Compound & Space group & Case & Method & Remark & Result & experiment \\
\hline
Al3P2As & Cm & - & r2SCAN+D3(BJ) & - & calculated band-gap energy 1.77 eV & - \\
luzonite-type In0.25Ga0.75N & - & - & PET-MAD-S 1.6 (machine-learned potential) & - & average volume per atom 12.4 Å3/atom & - \\
vacancy-ordered double perovskite cesium hexachlorostannate(111) slab & - & 12.4 Å film & HSE06@PBE & - & E_vac − E_CBM 3.60 eV & - \\
4H-silicon carbide(10-10) slab & P63mc & 10.7 Å film, hydrogen-capped & PBE+D4 & - & E_vac − E_CBM 2.21 eV & - \\
Pd2Au3Ag & C2/m & (100) surface, 4.6 Å film & DFT (r2SCAN) & - & density of electronic states g(E) within roughly 0.2 eV on either side of the Fermi level 0.568 states/eV per atom & - \\
cobalt disilicide & - & (110) slab, about 8 Å thick, with Fe for the outermost Si & BLYP & - & density of electronic states g(E) within roughly 0.2 eV on either side of the Fermi level 0.876 states/eV per atom; spin polarization near E_F -19.69 %; maximum spin magnetic moment on a single atom 2.707 μB & - \\
FeCoNi(100) slab & I4mm & 4.9 Å film & DFT (PBEsol) & - & avg. NN distance r_NN 2.342 Å; geometric slab thickness excluding atomic radii 3.522 Å; minimum distance between any two atoms 2.264 Å & - \\
Lu6AlGaO12 & R-3 & - & DFT (PBEsol) & - & orientationally averaged effective hole mass (harmonic average) 1.931 m0; G_VRH 73.04 GPa; Hill-averaged Young's modulus 191.7 GPa; C11 290.3 GPa; C12 107.8 GPa; C13 129.2 GPa & - \\
hcp cobalt & - & - & DFT (PBE) & - & average volume per atom 10.8 Å3/atom & volume 11.07 Å³/atom (diffraction) \\
copper thiophosphate & Pmn21 & neutral H interstitial defect, 32-atom cell, from the pure elements & r2SCAN+rVV10 & - & formation energy E_f 1.49 eV & - \\
KF & Fm-3m & - & DFT (r2SCAN) & - & a 5.316 Å; crystal density 2.568 g/cm^3; avg. NN distance r_NN 2.658 Å; average distance from K to its 6 nearest neighbors 2.658 Å & a = 5.33 Å (sodium chloride structure, 298 K), density 2.48 g/cm³ (NaCl type, 293 K) \\
CdZn2O3 & Cmc21 & neutral Cd-site vacancy, 24-atom cell, from the pure elements & DFT (r2SCAN) & - & formation energy E_f 5.00 eV & - \\
ordered Ta5Ge1.5Si1.5 & Fmm2 & - & DFT (PBE) & - & a 9.353 Å; cell length b 12.05 Å; cell parameter along the c axis 9.352 Å & - \\
La4CuPtO8 & Cmmm & - & DFT (PBE) & doubtful: it includes the strain energy of another functional's geometry & formation energy per atom -2.50 eV atom⁻¹ & - \\
ordered Mg0.5Zn0.5O & P4/mmm & In substitutional on Zn, under +3% of biaxial strain in the (001) plane, 1 in 8 & MACE-MPA-0+D3(BJ) (machine-learned potential) & - & ΔE_sub 0.99 eV & - \\
ordered Hf0.5Ti0.5O2 & Pmc21 & neutral Ti-site vacancy, 24-atom cell & DFT (PBEsol) & - & total spin moment m_s of the cell 2 μB; maximum spin magnetic moment on a single atom 0.697 μB & - \\
Ti3CN2(001) slab & I4/mmm & 6.4 Å film & RPBE & doubtful: it includes the strain energy of another functional's geometry & surface formation energy 0.81 J m⁻² & - \\
rock salt lithium chloride(110) slab & Fm-3m & 5.4 Å film & DFT (LDA) & - & calculated band-gap energy 4.51 eV & bulk LiCl (rock salt, Fm-3m): band gap 9.4 eV (mostly low-temperature values) \\
In2GaB3Al2P8 & Pm & - & PBEsol0 & doubtful: it includes the strain energy of another functional's geometry & mixing enthalpy with respect to Amm2 InGa2AlP4 and Amm2 InB2AlP4 28.31 meV atom⁻¹ & - \\
scandium oxide(100) slab & C2/m & 11.3 Å film & rigid-ion Morse (force field) & - & surface formation energy 1.70 J m⁻² & - \\
ordered Cd0.5Hg0.5Te & Pmn21 & - & TPSS & doubtful: the gap is so narrow that the bands may be crossed or inverted & calculated E_g^dir 0.131 eV & - \\
Al4As3P & P-43m & - & rSCAN & doubtful: it includes the strain energy of another functional's geometry & formation energy per atom -0.67 eV atom⁻¹ & - \\
GaAl2As2P(010) slab & Cm & 8.0 Å film & DFT (PBE) & - & calculated band-gap energy 1.22 eV & - \\
KMgAs & P63mc & (11-20) surface, 8.9 Å film & HSE06@PBE & - & ionization energy 3.07 eV & - \\